Formula & Space group & Case & lab value & Method & Remark & Result \\
\hline
Ag$_{4}$Pt$_{5}$ & I4/mmm, no. 139 & - & - & DFT (r2SCAN) & - & R(589 nm) 67.38 %; 589 nm refractive index 1.992; imaginary part of the refractive index at 589 nm 3.934; 193 nm refractive index 1.319; imaginary part of the refractive index at 193 nm 1.520 \\
AuLiKAs & R3m, no. 160 & - & - & DFT (LDA) & doubtful: it includes the strain energy of another functional's geometry & E$_{f}$ -0.5 eV atom⁻¹ \\
C$_{2}$H$_{6}$Cl$_{5}$TaTe & Cmc2$_{1}$, no. 36 & under +5.4% shear between [010] and [001] & - & r2SCAN+D3(BJ) & - & strain-induced change in total energy 0.940 meV atom⁻¹; shearing stress (τ) 0.318 GPa \\
PdCoIr$_{2}$Si$_{2}$ & P3m1, no. 156 & -1% (0001) biaxial strain & - & hybrid DFT (HSE06) & doubtful & atomic volume 13 Å³ per atom \\
TiCoGe & P-62m & - & - & DFT (LDA) & - & atomic volume 13 Å³ per atom \\
C10H20MgO12 & P-1 & at 1.5 GPa & - & r2SCAN+D3(BJ) & - & first-shell H bond distance (max.) 1.094 Å; relative change in volume ΔV/V$_{0}$ -5.856 % \\
Ga5PAs4 & Imm2 & - & - & DFT (LDA) & - & atomic volume 22 Å³ per atom \\
K2OsO2F4 & C2/m & - & - & MACE-MPA-0 (machine-learned potential) & - & lowest ω$_{opt}$(Γ) (< 0 if imaginary) 43.35 cm^-1 \\
Sb$_{3}$Se$_{4}$ & R$\bar{3}$m, no. 166 & - & - & mBEEF & - & density of states within about 0.2 eV of the Fermi energy 0.413 states/eV per atom \\
oxovanadium(V) phosphate & P4/nmm, no. 129 & P4/nmm before relaxation & - & BEEF-vdW & - & Hill shear modulus 31.09 GPa; Hill Young's modulus E$_{H}$ 78.18 GPa; second-order elastic constant C$_{11}$ 241.7 GPa; second-order elastic constant C$_{12}$ 83.66 GPa; second-order elastic constant C$_{13}$ 12.07 GPa \\
Co$_{6}$VNb & P$\bar{6}$m2, no. 187 & - & - & DFT (LDA) & doubtful: it includes the strain energy of another functional's geometry & E$_{f}$ -0.2 eV atom⁻¹ \\
Cu$_{2}$SrO$_{2}$ & I4$_{1}$/amd, no. 141 & +0.75% uniaxial deformation along [110] & - & hybrid DFT (HSE06) & - & atomic volume 15 Å³ per atom \\
wolframite-type nickel(II) molybdate & - & uud spin arrangement & NiMoO4 (C2/m): ordered moment = 1.45 μB (for Ni, 1.5 K, neutron powder diffraction) & N12-SX & - & largest on-site spin moment 1.654 μ_B; ΔE with respect to the FM-start solution -12.76 meV per Ni atom \\
Mo$_{2}$Al$_{2}$WC$_{5}$ & R3m, no. 160 & - & - & DFT (r2SCAN) & - & density of states within about 0.2 eV of the Fermi energy 0.356 states/eV per atom \\
distrontium iridium tetroxide & P2/m, no. 10 & - & - & hybrid DFT (HSE06) & - & E$_{f}$ -1.9 eV atom⁻¹ \\
CuLiSr$_{2}$P$_{2}$ & Pmm2, no. 25 & - & - & HISS+SOC & - & atomic volume 22 Å³ per atom \\
HfSc5Ru8In2 & P2/m & - & - & DFT (r2SCAN) & - & atomic volume 16 Å³ per atom \\
Sc$_{2}$NAs & R$\bar{3}$m, no. 166 & - & - & DFT-PBEsol & - & lowest ω$_{opt}$(Γ) (< 0 if imaginary) 180.8 cm^-1 \\
InGaCs$_{2}$I$_{6}$ & P4/mmm, no. 123 & in the Cs$_{2}$LuInI$_{6}$ lattice & - & vdW-DF-cx & - & density of states within about 0.2 eV of the Fermi energy 0.265 states/eV per atom \\
V$_{2}$TiGe$_{2}$ & P4/mbm, no. 127 & - & - & PET-MAD-S 1.6 (machine-learned potential) & - & second-order elastic constant C$_{44}$ 93.21 GPa; isotropic Poisson ratio (VRH) 0.255; longitudinal wave velocity of the polycrystalline aggregate 6.168 km s⁻¹; polycrystalline shear wave velocity 3.535 km s⁻¹; θ$_{D}$^el 478.2 K \\
FrRb2TaTe4 & P-42c & P222 order with 33% unlike pairs & - & DFT (r2SCAN) & - & m$_{e}$* 0.83 m_0 \\
AgNiCo$_{3}$Nb & Cm, no. 8 & Cm ordered phase, 42% dissimilar pairs & - & optPBE-vdW & doubtful: it includes the strain energy of another functional's geometry & E$_{f}$ 0.0 eV atom⁻¹ \\
Ru3Pt2Ni & P3m1 & - & - & WC & - & density of states within about 0.2 eV of the Fermi energy 1.270 states/eV per atom \\
Al$_{5}$Ni$_{4}$Co & P3m1, no. 156 & -3.6% (0001) biaxial strain & - & DFT (r2SCAN) & - & magnetization M 0.2 μB/atom \\
TaMoS2Se2 & - & sheet, +1% uniaxial strain along a shortest lattice vector & - & WC & - & density of states within about 0.2 eV of the Fermi energy 0.517 states/eV per atom \\
Zr2Se3Te & P-6m2 & - & - & HSE06+D3(BJ) & - & calculated electronic band gap 0.0 eV \\
Ni$_{9}$Fe$_{2}$Cr & P4/mmm, no. 123 & - & - & MEAM (force field) & - & lowest ω$_{opt}$(Γ) (< 0 if imaginary) 104.6 cm^-1 \\
Co$_{4}$Nb$_{3}$TaP$_{4}$ & Pm, no. 6 & under +6.75% shear between [100] and [001] & - & DFT (LDA) & - & calculated electronic band gap 0.0 eV \\
Co$_{2}$NbTaSi$_{4}$ & P$\bar{4}$m2, no. 115 & - & - & DFT (r2SCAN) & - & lattice parameter a 3.585 Å; cell length c 8.213 Å; theoretical density 7.931 g/cm3; ⟨d$_{NN}$⟩ 2.537 Å \\
C$_{7}$H$_{5}$NO$_{5}$ & P$\bar{1}$, no. 2 & +1.5% (001) biaxial strain & - & r2SCANh & - & calculated E$_{g}$ (direct) 3.512 eV \\
Ga$_{4}$Si$_{3}$GeO$_{14}$ & R$\bar{3}$m, no. 166 & - & - & MACE-MPA-0 (machine-learned potential) & - & E$_{f}$ -2.2 eV atom⁻¹ \\
ZnPbO3 & R-3 & - & - & MACE-MPA-0 (machine-learned potential) & - & energy relative to the ordered R3c structure 21.27 meV atom⁻¹ \\